DFT results

We ran WC on SrAlZn2Ga (Imm2) and found that its volume per atom is 19.9 Å³/atom.

We ran DFT (r2SCAN) on Mg3Hg5S5Te3 (P3m1) and found that its ρ_calc is 5.939 g cm⁻³, its mean NN distance is 2.602 Å, its lattice parameter a is 4.315 Å, its unit cell dimension c is 28.07 Å and its average nearest-neighbor distance at the 4-coordinate Hg site is 2.675 Å.

When In3As2 (P-3m1) is calculated with HSE03, the theoretical band gap is 0.00 eV.

We ran DFT-PBEsol on CdMg2SeTe2 (I-4m2) and found that its ΔHf is -0.79 eV per atom.

We ran hybrid DFT (HSE06) on Li2AgAsS4 (I-42m) ((100)-plane biaxial strain: +4.5%) and found that its theoretical band gap is 2.53 eV.

When Pb2MgSnTe4 (R3m) ((11-20)-plane biaxial strain: -1%) is calculated with mBJ, the theoretical band gap is 0.60 eV.

When MgHfF6 (R-3) is calculated with DFT (r2SCAN) (remark: without LO-TO splitting), the highest Γ-point phonon frequency is 668 cm^-1.

When Zn4SSe2Te (Amm2) is calculated with DFT (LDA), the orientationally averaged effective hole mass (harmonic average) is 0.207 mₑ.

We ran RPA@r2SCAN on LaCuSn (F-43m) and found that its ΔHf is -0.65 eV per atom.

We ran optPBE-vdW on orthorhombic SiS2 and found that its volume per atom is 25.5 Å³/atom. Experiment gives it a volume of 24.96 Å³/atom (diffraction).

When Mg2Ag4Si2SeS7 (Pm) is calculated with hybrid DFT (HSE06), the theoretical band gap is 2.51 eV.

We ran HSE06+D3(BJ) on HfTiPtSe6 (P3m1) and found that its volume per atom is 21.4 Å³/atom.

We ran DFT (r2SCAN) on ZrTaNbSi6 (P2) and found that its density of states N(E) averaged over approximately EF ± 0.2 eV is 0.210 states/eV per atom.

We ran DFT (LDA) on tetragonal Pt2Si and found that its volume per atom is 15.1 Å³/atom. In experiments on Pt2Si (I4/mmm), the volume is 15.49 Å³/atom (diffraction).

When BaSrCdAs2 (Cmc21) ((001)-plane biaxial strain: -2%) is calculated with hybrid DFT (HSE06), the frequency of the lowest Γ-point optical mode (negative values denote imaginary frequencies) is 62.53 cm^-1.

When MgCdO2 (I-42d) is calculated with DFT-PBEsol, the volume per atom is 13.9 Å³/atom.

When BeCdO2 (Pmn21) is calculated with HISS+SOC (remark: without LO-TO splitting), the highest Γ-point phonon frequency is 866 cm^-1.

We ran HSE12s on VMo2CrO6 (R3) (under 8 GPa) and found that its theoretical band gap is 0.00 eV.

When Ni5SnSb (P4/mmm) (on the lattice of Pt5SnSb) is calculated with DFT-PBEsol, the ρab (phonon-limited, 300 K) is 43.76 μΩ-cm, the c-axis electron-phonon resistivity at 300 K is 27.72 μΩ-cm, the electron-phonon coupling parameter is 0.327 and the electron mean free path λ (300 K) is 4.452 nm.

We ran HLE16 on K2TiCl2I4 (C2/m) (remark: doubtful) and found that its ⟨ε∞⟩ is 3.970 and its polarization-averaged long-wavelength refractive index is 1.992.

We ran DFT (r2SCAN) on InAl3PAs3 (Pmm2) (under 4 GPa) and found that its lattice parameter a is 3.986 Å, its unit-cell edge length b is 3.986 Å, its unit cell dimension c is 11.28 Å, its ρ_calc is 4.182 g cm⁻³, its mean NN distance is 2.418 Å and its shortest As–neighbor distance in the first coordination shell is 2.411 Å.

When β-BeO ((110)-plane biaxial strain: +3%) is calculated with DFT (r2SCAN), the frequency of the lowest Γ-point optical mode (negative values denote imaginary frequencies) is 198.4 cm^-1, the ⟨ε∞⟩ is 2.895 and the polarization-averaged long-wavelength refractive index is 1.701. As measured, unstrained BeO (hexagonal, P63mc) has a refractive index of 1.719 (293 K). As measured, unstrained BeO (wurtzite, P63mc) has an electronic permittivity of 2.95.

We ran hybrid DFT (HSE06) on FrK2F3 (P-3m1) (+2.4% uniaxial strain along [0001]) and found that its theoretical smallest direct gap is 7.109 eV, its strain-induced change in total energy is 1.282 meV atom⁻¹ and its uniaxial tensile stress (negative in compression) is 0.777 GPa.

We ran DFT (r2SCAN) on CsMg4SbBi2 (P4/mmm) (remark: doubtful) and found that its CBM effective mass is 0.30 mₑ.